DFT results

Formula & Theory & Volume [Å³ per atom] & observed \\
\hline
tuite (Ca$_{3}$P$_{2}$O$_{8}$) & PBE+D3(BJ) & 11.4 & volume = 11.42 Å³/atom (diffraction) \\